{"compound": "bixbyite-type thulium(III) sulfide", "method": "LAK", "heat of formation [eV/atom]": -2.38}
{"compound": "orthorhombic ErBiW2O9", "space_group": "No. 62", "method": "PBEsol", "average volume per atom [A^3/atom]": 13.5, "observed": "volume = 13.79 Å³/atom (293 K, diffraction)"}
{"compound": "hexagonal Ti5Ge3", "space_group": "No. 193", "method": "MS2", "net magnetic moment μ [μB/atom]": 0.00}
{"compound": "Ni2P", "space_group": "P-62m", "method": "revPBE+D3", "net magnetic moment μ [μB/atom]": 0.00}
{"compound": "AgSbO3", "space_group": "Fd-3m", "method": "rVV10", "average volume per atom [A^3/atom]": 14.3, "observed": "volume = 13.44 Å³/atom (298 K, diffraction)"}
{"compound": "rock-salt BaO", "space_group": "Fm-3m", "system": "on the r2SCAN structure", "method": "G0W0@r2SCAN", "computed band gap E_g [eV]": 3.85, "observed": "band gap = 3.98 eV (NaCl structure, 2 K, direct, at X)"}
{"compound": "brannerite-type magnesium metavanadate", "method": "r2SCANh", "lattice constant a [angstrom]": 9.293, "unit-cell edge length b [angstrom]": 3.434, "cell parameter along the c axis [angstrom]": 6.780, "lattice parameter β [degrees]": 110.82, "observed": "a = 9.28, b = 3.501, c = 6.731 Å (powder, X-ray diffraction, on the paper's own axes)"}
{"compound": "Fe2TiO4", "space_group": "Imma", "method": "AM05", "net magnetic moment μ [μB/atom]": 0.04, "observed": "Fe2TiO4 (ulvöspinel, Fd-3m): saturation moment per atom = 0.029 μB (in a saturating field, approximate; weak net moment of a nominal antiferromagnet)"}
{"compound": "cubic neodymium zirconate (Nd2Zr2O7)", "space_group": "No. 227", "method": "HSE06", "remark": "the highest polar mode's", "ν_TO(Γ) [cm-1]": 503}
{"compound": "NdAlO3", "space_group": "R-3c", "method": "r2SCANh", "remark": "of the electrons alone, at long wavelengths", "optical refractive index": 2.02, "linear birefringence": 0.0270}
{"compound": "2-manganese tetraphosphide", "system": "at the r²SCAN equilibrium geometry", "method": "PBE0", "computed minimum direct band gap [eV]": 2.39, "observed": "MnP4 (monoclinic 8-layer (8L), C2/c): band gap = 0.28 eV (single crystal, thermal gap, twice the resistivity activation energy, resistivity vs temperature)"}
{"compound": "kotoite-type nickel orthoborate", "method": "B3LYP", "computed minimum direct band gap [eV]": 4.72}
{"compound": "trigonal rubidium hexafluorozirconate (Rb2ZrF6)", "space_group": "No. 164", "method": "PBE0", "lattice constant a [angstrom]": 6.210, "cell parameter along the c axis [angstrom]": 4.874, "observed": "a = 6.16, c = 4.82 Å (diffraction)"}
{"compound": "orthorhombic bismuth thiophosphate (BiPS4)", "space_group": "No. 73", "method": "PBEsol", "heat of formation [eV/atom]": -0.34}
{"compound": "L21 Ni2TiSn", "method": "r2SCAN+D4", "net magnetic moment μ [μB/atom]": 0.00}
{"compound": "hexagonal iridium trisilicide (IrSi3)", "space_group": "No. 186", "method": "r2SCAN", "cohesion energy [eV/atom]": 5.19}